| Compound | Symmetry | Case | Method | Volume [Å3/atom] | experimental value |
|---|---|---|---|---|---|
| antifluorite rubidium sulfide | #225 | +0.8% equibiaxial strain in (001) | SevenNet-0 (machine-learned potential) | 40.6 | unstrained Rb2S (Fm-3m): volume = 37.31 Å³/atom (diffraction) |
| NaIn | #227 | - | DFT (r2SCAN) | 24.6 | volume = 24.63 Å³/atom (diffraction) |
| rock-salt calcium oxide | #225 | +2.4% equibiaxial strain in (001) | PET-MAD-S 1.6 (machine-learned potential) | 14.3 | unstrained CaO (Fm-3m): volume = 13.92 Å³/atom (298 K, diffraction) |
| Hf2Li | #139 | - | PET-OMat-S (machine-learned potential) | 20.7 | - |
| ordered RuGe0.25Si0.75 | #146 | - | PET-OMAD-S (machine-learned potential) | 13.2 | - |
| A15 Mo3Ge | - | - | DFT-PBEsol | 14.8 | - |
| Na2HgO2 | I4/mmm | - | PET-OMat-S (machine-learned potential) | 16.1 | volume = 15.49 Å³/atom (diffraction) |
| B2 rhodium aluminide | #221 | -0.5% strain applied along the [111] axis | DFT (r2SCAN) | 13.2 | - |
| rock-salt sodium bromide | #225 | at 1.5 GPa | PBEsol+D3(BJ) | 23.3 | NaBr (Fm-3m) at ambient pressure: volume = 26.64 Å³/atom (diffraction) |
| CaCuO2 | #123 | - | PBE+D3(BJ) | 11.6 | - |
| wurtzite gallium nitride | - | -3% equibiaxial strain in (0001) | GFN1-xTB (tight binding) | 12.4 | unstrained GaN (P63mc): volume = 11.52 Å³/atom (diffraction) |
| SrMg2As2 | P-3m1 | - | DFT-PBEsol | 24.6 | - |
| TaTiAl6 | #65 | - | DFT-PBEsol | 15.6 | - |
| zinc-blende AlAs | F-43m | +0.75% biaxial strain in the (110) plane | DFT-PBEsol | 23.1 | unstrained AlAs (F-43m): volume = 22.67 Å³/atom (diffraction) |
| Zr | Fm-3m | - | PET-MAD-S 1.6 (machine-learned potential) | 23.6 | Zr (Im-3m): volume = 23.72 Å³/atom (diffraction) |
| B11 ZrAg | P4/nmm | - | SevenNet-0 (machine-learned potential) | 20.5 | volume = 19.85 Å³/atom (diffraction) |
| monteponite (cadmium oxide) | - | - | DFT-PBEsol | 12.9 | volume = 12.94 Å³/atom (diffraction) |
| NiAs-type SnCu | - | +2% strain applied along the [0001] axis | DFT-PBEsol | 18.5 | unstrained SnCu (P63/mmc): volume = 19.33 Å³/atom (diffraction) |
| LaAgSb2 | P4/nmm | at 4 GPa | PET-OMAD-S (machine-learned potential) | 24.1 | - |
| ordered AlP0.5Sb0.5 | #115 | +1.2% strain applied along the [110] axis | PET-OMat-S+D3(BJ) (machine-learned potential) | 24.4 | - |
| W3Ag | #65 | - | DFT-PBEsol | 15.9 | - |
| YScInN3 | #107 | - | DFT (r2SCAN) | 13.0 | - |
| B1 lead selenide | - | -1.6% equibiaxial strain in (001) | GFN1-xTB (tight binding) | 25.2 | unstrained PbSe (Fm-3m): volume = 28.67 Å³/atom (298 K, diffraction) |
| zinc-blende InP | F-43m | at 6 GPa | DFT (LDA) | 23.1 | InP (F-43m) at ambient pressure: volume = 25.27 Å³/atom (diffraction) |
| ordered BaTe0.5S0.5 | #123 | - | r²SCAN+D3(BJ) | 38.3 | - |
| Ta2WIr | #123 | - | DFT (r2SCAN) | 16.5 | - |
| K4IF3 | Pm-3m | - | PET-OMAD-S (machine-learned potential) | 28.1 | - |
| NaNbN2 | #166 | - | SCAN | 11.8 | - |
| γ-titanium aluminide | #123 | - | RPBE | 16.6 | - |
| β-lithium aluminide | #227 | -2% equibiaxial strain in (001) | PET-OMat-S (machine-learned potential) | 15.7 | - |
| α-GeTe | R3m | -1% uniaxial strain along [1-100] | DFT-PBEsol | 26.1 | unstrained GeTe (Fm-3m): volume = 26.81 Å³/atom (diffraction) |
| wurtzite magnesium selenide | - | at 6 GPa | DFT-PBEsol | 23.6 | - |